DFT results

With r2SCAN+rVV10, we obtain for the (0001) surface plane of GaSb2Te4 (space group R-3m, #166) a surface formation energy of 0.2 J/m2.

Calculations on ordered HgSe0.5S0.5 (space group P-4m2, #115) with r2SCAN, with independent particles yield an Im(ñ) of the film at 365 nm of 1.23 and an index of refraction of the film at 365 nm of 2.37.

With r2SCAN meta-GGA, we obtain for Ti3NbC4 (space group Pm-3m, #221) a bulk modulus of 278 GPa.

Calculations on NiFeS4 (space group P21/c) (element: S) with r2SCAN meta-GGA yield a mean screening shift of the S 2p3/2 core level of 0.15 eV.

With phonons at Γ and the response to a field (r2SCAN), we obtain for Sr2Sn (space group Pnma, #62) an ε_static as supplied to AMSET of 23.7 and an effective phonon energy for polar optical scattering of 15 meV.

With r2SCAN meta-GGA, we obtain for Al6C3N2 (space group R-3m, #166) a volume of 11 Å^3/atom. As measured, Al6C3N2 (R-3m) has a volume of 11.08 Å³/atom (diffraction).

With Boltzmann equation in PET-MAD, on a structure that the potential relaxed and DFT didn't, we obtain for CdO (space group F-43m) (temperature: 300) an average lattice thermal conductivity at 300 K from the Boltzmann transport equation with a machine-learned potential of 14.69 W/(m·K), a largest eigenvalue of the κ_l tensor at 300 K (MLIP + BTE) of 14.69 W/(m·K), a MLIP-BTE phonon thermal conductivity at 300 K, minimised over all directions of 14.69 W/(m·K), a MLIP-based Boltzmann-transport lattice thermal conductivity anisotropy (highest/lowest direction) at 300 K of 1.00, an isotopically pure mean κ_L at 300 K (MLIP, BTE) of 15.21 W/(m·K) and a mode-averaged relative phonon linewidth ⟨Γ/ω⟩ (MLFF + BTE, 300 K) of 1.27 %.

With r2SCAN meta-GGA, we obtain for the (131) surface plane of MnFeB3 (space group Cmcm, #63) a surface formation energy of 1.9 J/m2.

With r2SCAN meta-GGA, we obtain for Y3MgO (space group Pm-3m, #221) a volume of 23 Å^3/atom.

Calculations on diindium sulfide (space group R-3m, #166) with r2SCAN with the coupling to phonons yield a Sommerfeld coefficient γ (r2SCAN, SOC-corrected where applicable) of 4.19 mJ/(mol K²).

Calculations on ZnAlPSe (space group Pmm2) with r2SCAN meta-GGA yield an electronic contribution to the dielectric constant from r2SCAN of 6.92.

With r2SCAN+rVV10, we obtain for the (010) surface plane of InTa2Se4 (space group Imm2, #44) a work function of 4.1 eV.

Calculations on the (001) surface plane of ordered Cd0.25Zn0.75Te (space group I-42m, #121) with r2SCAN meta-GGA yield a surface formation energy of 0.4 J/m2.

Calculations on zinc telluride (space group F-43m, #216) (carriers: both) with a thermal average over PBEsol's bands (fitted to HSE06's, with spin-orbit coupling) yield a m*_cond (electrons, HSE06 bands) of 0.122 m₀ and a hole conductivity effective mass (HSE06 bands) of 0.492 m₀.

With HSE06 hybrid DFT, we obtain for Ag2HgSI2 (space group Cmc21, #36) a calculated smallest direct gap of 2.27 eV.

Calculations on Zn2TeO5 (space group C2/c, #15) with r2SCAN meta-GGA yield a volume of 11 Å^3/atom.

Calculations on La2N2S (space group C2/c, #15) with r2SCAN meta-GGA yield a max. principal κ_L (300 K, BTE, r2SCAN) of 3.84 W/(m·K).

With r2SCAN, quasi-harmonic to first order, we obtain for L12 Ni3Ge a mean linear thermal expansion coefficient at 300 K from r2SCAN of 12.25 ×10⁻⁶ K⁻¹, a mean linear CTE (300–1000 K, r2SCAN) of 13.0 ×10⁻⁶ K⁻¹, a r2SCAN-calculated mean Grüneisen constant at 300 K of 2.19 and a constant-volume thermal pressure coefficient at 300 K from the r2SCAN functional of 7.71 MPa/K.

Calculations on ZnBeTe2 (space group I-42d, #122) (temperature: 300) with Boltzmann equation in the hybrid HSE06 yield a directionally averaged HSE06 κ_L at 300 K of 16.1 W/(m·K), a lowest directional lattice thermal conductivity at 300 K from the Boltzmann transport equation with HSE06 of 15.44 W/(m·K), an anisotropy factor κ_lat(max)/κ_lat(min) at T = 300 K from the BTE with the HSE06 hybrid functional of 1.07, a mean relative phonon linewidth at 300 K (BTE, HSE06) of 0.50 % and a HSE06 BTE fraction of phonon thermal conductivity arising from intermode tunneling at 300 K of 1.00 %.

With HSE06+D3, we obtain for BiAs3Te6 (space group R3m, #160) a formation enthalpy of 0.0 eV atom⁻¹.

Calculations on C14 MgIr2 with r2SCAN meta-GGA yield a formation enthalpy of -0.3 eV atom⁻¹.

Calculations on CaSb2Te4 (space group R-3m, #166) with HSE06 hybrid DFT yield a calculated smallest direct gap of 0.71 eV.

Calculations on the (11-20) surface of Hf2Ta2Al3 (space group P6/mmm) with r2SCAN meta-GGA yield a work function of 4.4 eV.

Calculations on Mo2TcSe3I (space group P-1, #2) with r2SCAN+rVV10 yield a calculated band gap E_g of 1.0 eV.